alpha-magnesium chloride, 2 GPa by MACE-MPA-0+D3(BJ) (machine-learned potential) (remark: without LO-TO splitting) → ω_max(Γ) 332 cm^-1
Ge5Si in Imm2, -1% uniaxial strain along [100] by DFT (LDA) (remark: without LO-TO splitting) → ω_max(Γ) 399 cm^-1
PdIr₂ in I4/mmm, tetragonal, uniaxial [001] strain of -4.5%, laterally clamped by DFT (PBE) (remark: without LO-TO splitting) → ω_max(Γ) 220 cm^-1
SiGe in Pmma, -3% biaxial strain in the (100) plane, other dimensions held by Tersoff (force field) (remark: without LO-TO splitting) → ω_max(Γ) 550 cm^-1 [experiment: Si0.5Ge0.5 (diamond-type random alloy, Fd-3m): highest zone-centre phonon = 490 cm⁻¹ (film, 300 K, Raman scattering)]
O3-RhNaO₂, biaxially strained by +3% in the (0001) plane, cell otherwise fixed by DFT (PBEsol) (remark: without LO-TO splitting) → ω_max(Γ) 473 cm^-1
Hf5ZrN6 in P-3m1 by PET-OMat-S (machine-learned potential) (remark: without LO-TO splitting) → ω_max(Γ) 513 cm^-1
GaBN2 in P-4m2 by DFT (PBEsol) (remark: without LO-TO splitting) → ω_max(Γ) 935 cm^-1
CuAu-ordered InGaSb2 in P-4m2, +1% biaxial strain in the (001) plane by PBE+D3(BJ) (remark: without LO-TO splitting) → ω_max(Γ) 195 cm^-1
LiC in Immm, orthorhombic, biaxially strained by +3% in the (010) plane, cell otherwise fixed by DFT (PBEsol) (remark: without LO-TO splitting) → ω_max(Γ) 1883 cm^-1 [experiment: unstrained LiC (Immm): highest zone-centre phonon = 1872 cm⁻¹ (powder, Raman at room temperature)]
In₃CuCo in P3m1, trigonal by DFT (PBE) (remark: without LO-TO splitting) → ω_max(Γ) 194 cm^-1
CuScTe₂ in P3m1, trigonal by DFT (PBE) (remark: without LO-TO splitting) → ω_max(Γ) 218 cm^-1
MnPbI₄ in R3̄m, rhombohedral, fixed PbCdI₄ cell by PBE+D3(BJ) (remark: without LO-TO splitting) → ω_max(Γ) 157 cm^-1
CuPtCo in I4mm, tetragonal by EAM (force field) (remark: without LO-TO splitting) → ω_max(Γ) 260 cm^-1
SnCaO₂ in P4mm, tetragonal by SevenNet-l3i5+D3(BJ) (machine-learned potential) (remark: without LO-TO splitting) → ω_max(Γ) 428 cm^-1
GeSi₂O₆ in C2, monoclinic by DFT (PBEsol) (remark: without LO-TO splitting) → ω_max(Γ) 1098 cm^-1
GaB₂P₃ in P3m1, trigonal by PET-MAD-S 1.6 (machine-learned potential) (remark: without LO-TO splitting) → ω_max(Γ) 758 cm^-1
wurtzite H₄NF, +0.5% (0001) biaxial strain by DFT (LDA) (remark: without LO-TO splitting) → ω_max(Γ) 3052 cm^-1 [experiment: unstrained H4NF (P63mc): highest zone-centre phonon = 2876 cm⁻¹ (powder, Raman spectroscopy)]
GeSiO₄ in Cmmm, orthorhombic, -2.4% strain applied along the [100] axis by DFT (r2SCAN) (remark: without LO-TO splitting) → ω_max(Γ) 936 cm^-1
tetragonal thallium monoselenide in I4/mcm, tetragonal by PET-OMAD-S (machine-learned potential) (remark: without LO-TO splitting) → ω_max(Γ) 190 cm^-1
Sn₂SrPbO₆ in Fm3̄m, cubic by DFT (PBE) (remark: without LO-TO splitting) → ω_max(Γ) 769 cm^-1
Al₃Se₂S in Cm, monoclinic by PET-OMAD-S+D3(BJ) (machine-learned potential) (remark: without LO-TO splitting) → ω_max(Γ) 471 cm^-1
TaCoNi2Al2 in Amm2 by MACE-MPA-0 (machine-learned potential) (remark: doubtful: it relaxed to a cell whose proportions differ from the given one's by over 8%; without LO-TO splitting) → ω_max(Γ) 312 cm^-1
antimony(III) telluride in R3̄m, rhombohedral by PBE+D4 (remark: without LO-TO splitting) → ω_max(Γ) 167 cm^-1 [experiment: highest zone-centre phonon = 165 cm⁻¹ (rhombohedral, Raman spectroscopy)]
In2GaAl3Sb6 in P3m1 by DFT (r2SCAN) (remark: without LO-TO splitting) → ω_max(Γ) 324 cm^-1